C4H12Cu2F4N2O4 (C2/c): theory against experiment

### Volume
| source | value | notes |
|---|---|---|
| r²SCAN+rVV10 | 8.88 Å³/atom | calculated |
| expt. | 9.65 Å³/atom | 298 K, diffraction |